Computed values

formula & symmetry & system & theory & result & measured \\
\hline
WSi3O8 & C2 & -1% uniaxial strain along [001] & DFT (PBEsol) & a 7.910 Å; unit cell dimension b 6.246 Å; lattice constant c 7.903 Å; density ρ 3.370 g/cc; ⟨d_NN⟩ 1.644 Å; minimum first-shell coordination distance d_min of W 1.865 Å & - \\
VNiP & Pnma & - & DFT (PBE) & a 5.877 Å; unit cell dimension b 3.482 Å; lattice constant c 6.841 Å & - \\
Hf2AgCd & P4mm & biaxially strained by +3% in the (001) plane & DFT (PBE) & a 3.295 Å; lattice constant c 7.827 Å; density ρ 11.28 g/cc; ⟨d_NN⟩ 2.983 Å; minimum first-shell coordination distance d_min of Ag 2.934 Å; maximum distance from Ag to its first-shell neighbors 3.295 Å & - \\
Bi2Te3 & R-3m & - & PBE+D3(BJ) & a 4.386 Å; lattice constant c 30.27 Å; density ρ 7.909 g/cc; ⟨d_NN⟩ 3.104 Å & a = 4.35 Å, density = 7.74 g/cm³ (hexagonal, 298 K) \\
SnGe4SeTe4 & R3m & +1.5% uniaxial strain along [0001] & DFT (PBEsol) & a 4.156 Å; lattice constant c 53.17 Å; density ρ 6.255 g/cc; ⟨d_NN⟩ 2.831 Å; minimum first-shell coordination distance d_min of Te 2.829 Å; maximum distance from Te to its first-shell neighbors 3.142 Å & - \\
Co3Pt2Ni3 & P-4m2 & - & DFT-LDA & a 3.570 Å; lattice constant c 7.125 Å; density ρ 13.59 g/cc; ⟨d_NN⟩ 2.516 Å; minimum first-shell coordination distance d_min of Co 2.513 Å; maximum distance from Co to its first-shell neighbors 2.530 Å & - \\
GaAl3N4 & P3m1 & - & DFT (PBEsol) & a 3.130 Å; lattice constant c 10.08 Å; density ρ 4.013 g/cc; ⟨d_NN⟩ 1.902 Å; minimum first-shell coordination distance d_min of Al 1.897 Å; maximum distance from Al to its first-shell neighbors 1.901 Å & - \\
AlPS4 & I222 & - & r2SCAN+D3(BJ) & a 5.615 Å; unit cell dimension b 5.633 Å; lattice constant c 9.178 Å; density ρ 2.130 g/cc; ⟨d_NN⟩ 2.083 Å & - \\
PbSi4CGe4 & R3m & at 6 GPa & rev-vdW-DF2 & a 3.448 Å; lattice constant c 55.50 Å; density ρ 5.423 g/cc; ⟨d_NN⟩ 2.267 Å; minimum first-shell coordination distance d_min of Pb 2.480 Å; maximum distance from Pb to its first-shell neighbors 2.480 Å & - \\
PdTe2 & Pa-3 & - & DFT (PBEsol) & a 6.597 Å; density ρ 8.365 g/cc; ⟨d_NN⟩ 2.725 Å; minimum first-shell coordination distance d_min of Te 2.725 Å; maximum distance from Te to its first-shell neighbors 2.977 Å & PdTe2 (Cd(OH)2 (C6) type, P-3m1): density = 8.3 g/cm³ (single crystal, X-ray density) \\
alpha-BeSO4 & - & - & DFT (PBEsol) & a 4.534 Å; lattice constant c 6.923 Å; density ρ 2.452 g/cc; ⟨d_NN⟩ 1.501 Å; minimum first-shell coordination distance d_min of O 1.477 Å; maximum distance from O to its first-shell neighbors 1.620 Å & a = 4.49, c = 6.9 Å (diffraction), density = 2.43 g/cm³ \\
Hf6ZrN7 & C2/m & - & DFT (r2SCAN) & a 10.62 Å; unit cell dimension b 3.190 Å; lattice constant c 9.609 Å; density ρ 12.92 g/cc; ⟨d_NN⟩ 2.243 Å; lattice angle β of the conventional cell 95.66 deg & - \\
TlBiS2 & R-3m & - & DFT (r2SCAN) & a 4.121 Å; lattice constant c 22.27 Å; density ρ 7.261 g/cc; ⟨d_NN⟩ 2.937 Å; minimum first-shell coordination distance d_min of Tl 3.205 Å; maximum distance from Tl to its first-shell neighbors 3.205 Å & a = 4.15 Å (rhombohedral, hexagonal axes) \\
Zr2Ti2NbN5 & Immm & - & DFT (PBEsol) & a 3.100 Å; unit cell dimension b 4.408 Å; lattice constant c 15.52 Å; density ρ 6.909 g/cc; ⟨d_NN⟩ 2.169 Å; minimum first-shell coordination distance d_min of Ti 2.148 Å & - \\
CuTaO3 & R-3c & at 6 GPa & DFT (PBEsol) & a 5.137 Å; density ρ 9.085 g/cc; ⟨d_NN⟩ 1.959 Å; mean bond length between the Ta site and its 6 nearest neighbours 1.987 Å & - \\
In2GaAlAs4 & Pm & biaxially strained by +2% in the (001) plane & DFT (PBE) & a 7.073 Å; unit cell dimension b 4.292 Å; lattice constant c 7.179 Å; density ρ 4.769 g/cc; ⟨d_NN⟩ 2.560 Å; minimum first-shell coordination distance d_min of Ga 2.539 Å & - \\
Bi3Sb & R3m & - & DFT (PBEsol) & a 4.479 Å; lattice constant c 23.03 Å; density ρ 9.321 g/cc; ⟨d_NN⟩ 3.041 Å; minimum first-shell coordination distance d_min of Sb 3.014 Å; maximum distance from Sb to its first-shell neighbors 3.377 Å & - \\
ZrTiSn2S8 & P2/m & biaxially strained by -0.8% in the (001) plane & PBE+D3(BJ) & a 6.278 Å; unit cell dimension b 3.556 Å; lattice constant c 11.38 Å; density ρ 4.141 g/cc; ⟨d_NN⟩ 2.506 Å; minimum first-shell coordination distance d_min of S 2.449 Å & - \\
V2AlC MAX phase & P63/mmc & -1% biaxial strain in the (0001) plane & DFT (r2SCAN) & a 2.858 Å; lattice constant c 13.20 Å; density ρ 5.011 g/cc; ⟨d_NN⟩ 2.184 Å; minimum first-shell coordination distance d_min of Al 2.718 Å; maximum distance from Al to its first-shell neighbors 2.858 Å & unstrained V2AlC (P63/mmc): a = 2.914, c = 13.141 Å (polycrystal, powder X-ray diffraction), density = 4.81 g/cm³ (polycrystal) \\
Al3P2As & Imm2 & uniaxial [001] strain of +2% & DFT (PBEsol) & a 3.894 Å; unit cell dimension b 11.67 Å; lattice constant c 5.646 Å; density ρ 2.819 g/cc; ⟨d_NN⟩ 2.388 Å; minimum first-shell coordination distance d_min of As 2.446 Å & - \\
Hf4AgCu & C2/m & uniaxial [001] strain of -3% & DFT (PBEsol) & a 11.94 Å; unit cell dimension b 3.170 Å; lattice constant c 6.161 Å; density ρ 13.05 g/cc; ⟨d_NN⟩ 2.868 Å; minimum first-shell coordination distance d_min of Cu 2.852 Å & - \\
HfTa2C3 & C2/m & uniaxial [010] strain of -3% & DFT (PBE) & a 5.573 Å; unit cell dimension b 9.311 Å; lattice constant c 5.582 Å; density ρ 13.98 g/cc; ⟨d_NN⟩ 2.231 Å; minimum first-shell coordination distance d_min of Hf 2.262 Å & - \\
K3Mn2Tl & Cmce & - & DFT (PBE) & a 14.90 Å; unit cell dimension b 14.91 Å; lattice constant c 8.603 Å & - \\
ε-HFeO2 & Pmn21 & - & DFT (r2SCAN) & a 3.019 Å; unit cell dimension b 4.460 Å; lattice constant c 5.007 Å; density ρ 4.376 g/cc; ⟨d_NN⟩ 1.403 Å & a = 2.994, b = 4.432, c = 4.937 Å (diffraction, on the paper's own axes); HFeO2 (goethite, Pnma): density = 4.28 g/cm³ (specific gravity) \\
WGeSi & I4mm & biaxially strained by +1.5% in the (001) plane & DFT (PBE) & a 3.335 Å; lattice constant c 8.032 Å; density ρ 10.58 g/cc; ⟨d_NN⟩ 2.639 Å; minimum first-shell coordination distance d_min of Ge 2.626 Å; maximum distance from Ge to its first-shell neighbors 2.737 Å & - \\
Ti2NbVO8 & Pmmm & biaxially strained by -2% in the (100) plane & DFT (PBEsol) & a 2.996 Å; unit cell dimension b 6.402 Å; lattice constant c 6.465 Å; density ρ 4.923 g/cc; ⟨d_NN⟩ 1.947 Å; minimum first-shell coordination distance d_min of O 1.940 Å & - \\
LiFeP & P4/nmm & +3% uniaxial strain along [110] & DFT (PBEsol) & a 3.714 Å; density ρ 3.888 g/cc; ⟨d_NN⟩ 2.341 Å; minimum first-shell coordination distance d_min of Fe 2.205 Å; maximum distance from Fe to its first-shell neighbors 2.205 Å; mean lateral strain ε_lat -0.540 % & unstrained LiFeP (tetragonal Cu2Sb type, P4/nmm): a = 3.694, c = 6.045 Å (powder X-ray diffraction) \\
Ge3Br2I4 & P-3m1 & biaxially strained by -1% in the (0001) plane & rev-vdW-DF2 & a 4.129 Å; lattice constant c 20.32 Å; density ρ 4.901 g/cc; ⟨d_NN⟩ 2.950 Å; minimum first-shell coordination distance d_min of Ge 2.855 Å; maximum distance from Ge to its first-shell neighbors 2.998 Å & - \\
RuVO4 & Cmmm & - & DFT (PBEsol) & a 6.520 Å; unit cell dimension b 6.621 Å; lattice constant c 2.748 Å; density ρ 6.047 g/cc; ⟨d_NN⟩ 1.901 Å; minimum first-shell coordination distance d_min of V 1.887 Å & - \\
NiFe2O4 & Fd-3m & at 5 GPa & DFT (PBEsol) & a 7.976 Å; density ρ 6.135 g/cc; ⟨d_NN⟩ 1.886 Å; mean bond length between the Ni site and its 4 nearest neighbours 1.875 Å & NiFe2O4 (Fd-3m) at ambient pressure: a = 8.337 Å, density = 5.38 g/cm³ (theoretical (fully dense) density) \\
Sc5In2GaN8 & Cm & - & DFT (PBEsol) & a 20.86 Å; unit cell dimension b 3.181 Å; lattice constant c 5.500 Å; density ρ 5.818 g/cc; ⟨d_NN⟩ 2.214 Å; lattice angle β of the conventional cell 95.74 deg & - \\
CuInO2 & P63/mmc & - & DFT-LDA & a 3.263 Å; lattice constant c 11.40 Å; density ρ 6.644 g/cc; ⟨d_NN⟩ 1.890 Å & - \\